Computed values

MgBa$_2$O$_3$ in C2/c, no. 15, (0 0 1) face, thickness t = 18.7 Å by r2SCAN+D3(BJ) -> theoretical smallest direct gap 3.256 eV
Ca$_5$SrS$_6$ in C2/m, no. 12, (0 1 0) face, thickness t = 18.1 Å by r2SCAN+D3(BJ)-ATM -> theoretical smallest direct gap 2.299 eV
ordered Sn$_{0.8}$Ge$_{0.2}$Te in I4, no. 79, (1 0 0) face, thickness t = 4.9 Å by HSE12 (remark: doubtful: the k-mesh, or the interpolation on it, may be too coarse) -> theoretical smallest direct gap 1.105 eV
perovskite yttrium orthoscandate, (0 0 1) face, thickness t = 5.4 Å by r²SCAN -> theoretical smallest direct gap 3.967 eV
PbGeTeO$_6$ in P312, no. 149, (11-20) face, thickness t = 7.7 Å by HSE06 -> theoretical smallest direct gap 3.984 eV
MgWO4 in C2/c, sheet, 2 layers by vdW-DF-cx -> theoretical smallest direct gap 4.027 eV [experiment: MgWO4 (P2/c): optical gap 4.17 eV (at an unstated temperature, by ultraviolet–visible spectroscopy, on a sample made by solid-state reaction)]
stannic selenide in R-3m, no. 166, two-dimensional (2D) nanosheet, N = 3 layers by HSE06+D3 -> theoretical smallest direct gap 1.599 eV [experiment: bulk SnSe2 (CdI2 type (C6), P-3m1): smallest direct gap 1.62 eV (direct transition, optical absorption)]
SrMg2P2 in P-3m1, (11-20) surface, 10.7 Å film by HSE12s -> theoretical smallest direct gap 2.082 eV
InSc$_2$Y$_3$N$_6$ in C2/m, no. 12, (1 0 0) face, thickness t = 10.0 Å by HSE12 -> theoretical smallest direct gap 1.972 eV
AuCuGa2O4 in P-6m2, (11-20) surface, 7.5 Å film by HSE06 -> theoretical smallest direct gap 1.351 eV
Zn$_4$CdSeTe$_4$ in R3m, no. 160 by r2SCAN+SOC -> theoretical smallest direct gap 0.554 eV
Pb6S5Te in P2/m, (110) surface, 3.7 Å film by HSE06 -> theoretical smallest direct gap 1.201 eV
HfSeTe in P-3m1, no. 164 by r2SCAN+D3(BJ) (remark: doubtful: the gap is so narrow that the bands may be crossed or inverted) -> theoretical smallest direct gap 0.933 eV
Ag$_3$LiCl$_4$ in I-42m, no. 121 by WC -> theoretical smallest direct gap 2.043 eV